First-principles data

Pb substituting for Ta in Ta2WMo2Si3 in C2/c (1 in 8) was studied in GGA-PBEsol (remark: doubtful: the cell isn't fully relaxed), where its electronic density of states near the Fermi level (within about 0.4 eV) equals 0.545 states/eV per atom.
A neutral missing Te atom (V<sub>Te</sub>) (site 3 of 7) in Hg<sub>4</sub>CdMg<sub>2</sub>Te<sub>7</sub> in R3m, no. 160 (42-atom supercell) was studied in HSE, where its theoretical largest gap near E<sub>F</sub> equals 0.879 eV and its theoretical HOMO-LUMO gap equals 0.879 eV.
Within r²SCAN, Cd<sub>5</sub>S<sub>3</sub>Te<sub>2</sub> in R3m, no. 160 is found to have an average volume per atom of 29.1 Å³ per atom.
The (11-20) surface of InNbHfC in P-3m1, no. 164 (4.8 Å thick layer) was studied in r²SCAN, where its E<sub>vac</sub> − E<sub>F</sub> equals 3.81 eV.
Au<sub>2</sub>Pd<sub>25</sub>Nb<sub>9</sub> in C2, no. 5 (two widely spaced dopants) was studied in GGA-PBEsol (remark: doubtful: the reference from which the result counts may be unsound), where its pair association energy (negative favors association) equals 0.065 eV.
A sheet of HgTeCl in P-1 (4 layers) was studied in rVV10, where its hole conductivity effective mass (directional harmonic mean) equals 0.214 m₀.
The (001) surface of MoScO<sub>4</sub>F in C2/m, no. 12 (14.8 Å thick layer) was studied in HSE, where its ionization energy equals 10.13 eV.
Within HSE06+D3(BJ), Cr substituting for Ag (Cr<sub>Ag</sub>) in AgNCO in Cmcm, no. 63 (25% Cr doping) (remark: doubtful: the moment doesn't fit the electron count, so bands are partly filled on this k-mesh) is found to have a theoretical largest gap near E<sub>F</sub> of 1.439 eV, a theoretical HOMO-LUMO gap of 0.000 eV, a total spin moment m<sub>s</sub> of the cell of 3.833 μ_B and a maximum local spin moment of 3.346 μ_B. Measurements on undoped AgNCO (Cmcm) find an optical gap of 4.0 eV (optical).
Within r²SCAN, Ge substituting for In (Ge<sub>In</sub>) (9-fold site) in In<sub>5</sub>PtY<sub>3</sub> in P31m, no. 157 (1 out of 15) is found to have an electronic density of states near the Fermi level (within about 0.4 eV) of 0.310 states/eV per atom.
Within GGA-PBEsol, ZnAg<sub>2</sub>Cu<sub>4</sub>Ni in P4/mmm, no. 123 is found to have a theoretical electronic band gap of 0.00 eV.
Within TASK, Sc3HfO6 in P21/m is found to have an electronic density of states near the Fermi level (within about 0.4 eV) of 0.119 states/eV per atom.
Within PET-MAD-S 1.6+D3(BJ) (machine-learned potential), Mo<sub>3</sub>W<sub>2</sub>S<sub>2</sub>Se<sub>8</sub> in Cm, no. 8 is found to have a bulk modulus of 42 GPa.
Nb<sub>10</sub>Ti in C2/m, no. 12 was studied in MACE-MPA-0 (machine-learned potential) (remark: without LO-TO splitting), where its top zone-centre optical mode equals 210 cm-1.
Within N12, IrLaMgSi<sub>2</sub> in I-4m2, no. 119 is found to have an electronic density of states near the Fermi level (within about 0.2 eV) of 0.434 states/eV per atom, a shear modulus (VRH average) of 78.21 GPa, a modulus of elasticity (Hill average) of 196.6 GPa, an elastic stiffness constant C<sub>11</sub> of 197.2 GPa, an elastic stiffness constant C<sub>12</sub> of 103.8 GPa and an elastic stiffness constant C<sub>13</sub> of 95.18 GPa.
Within SevenNet-l3i5 (machine-learned potential), a neutral missing Zn atom (V<sub>Zn</sub>) (site 2 of 4) in Zn<sub>7</sub>MgO<sub>8</sub> in C2, no. 5 (32-atom host supercell, chemical potentials taken from the elemental phases) is found to have a defect formation energy of 5.25 eV.
The (101) surface of Mg8Bi in I4/mmm (12.1 Å film) was studied in r²SCAN, where its E<sub>vac</sub> − E<sub>F</sub> equals 3.55 eV.